First-principles data

We ran DFT (PBEsol) on hexagonal Mg3BN3 (-1% biaxial strain in the (0001) plane) (remark: without LO-TO splitting) and found that its highest phonon wavenumber at q = 0 (without LO–TO splitting) is 1820 1/cm.

When RbCd4P2As (R-3m) (+0.5% biaxial strain in the (0001) plane) is calculated with DFT (PBEsol), the lowest optical phonon frequency at Γ (imaginary shown as negative) is 34.83 1/cm.

We ran rMS-RPBEl on B20 MnGe and found that its net magnetization is 1.1 μB per atom. In experiments on MnGe (P213), the saturation moment per atom is 1 μB (cubic B20 (FeSi type), ceramic, high-field magnetisation).

We ran HSE12s on Na2Ag2Al (Immm) and found that its density of states within about 0.2 eV of the Fermi energy is 0.356 states/eV per atom.

When MoPd2 (Cmcm) is calculated with DFT (PBEsol), the density of states within about 0.2 eV of the Fermi energy is 0.544 states/eV per atom, the free-carrier plasma energy averaged over all directions is 4.271 eV and the (ρλ)_avg over directions is 12.00 10⁻¹⁶ Ω m².

When In7N2P4As (R3m) is calculated with PET-OMat-S (machine-learned potential), the lowest optical phonon frequency at Γ (imaginary shown as negative) is 27.81 1/cm.

We ran HSE06 hybrid DFT on HfIr3 (Pm-3m) (+1.5% shear strain between [001] and [110]) and found that its lowest optical phonon frequency at Γ (imaginary shown as negative) is 138.1 1/cm.

We ran DFT (PBEsol) on B2 PdIn (+1.6% uniaxial strain along [110]) and found that its lowest optical phonon frequency at Γ (imaginary shown as negative) is 137.2 1/cm.